Simulation summary

Crystal  Symmetry  Case  Functional  Mean atomic volume [Å3/atom]  experiment
HfTiZr2O8  P-1  -3% biaxial strain in the (001) plane  DFT (r2SCAN)  11.7  -
CaCu5-type Cu5La  -  -  MACE-MPA-0 (machine-learned potential)  16.2  -
TaCoN2  P-6m2  -  PET-OMat-S (machine-learned potential)  10.2  -
AlTi2La3O9  P4/mmm  biaxially strained by +1% in the (100) plane  DFT (r2SCAN)  11.9  -
Ga2Sc2SiO8  C2/m  -  DFT-PBE  11.9  -
HfSi (hafnium monosilicide)  Cmmm  -  PET-OMAD-S (machine-learned potential)  17.2  HfSi (Pnma): volume 16.97 Å³/atom (diffraction)
HgSiN2  R-3m  at 2.5 GPa  DFT-PBE  10.9  -
Y3AgS3TeSe  P-6  -  DFT-PBEsol  36.1  -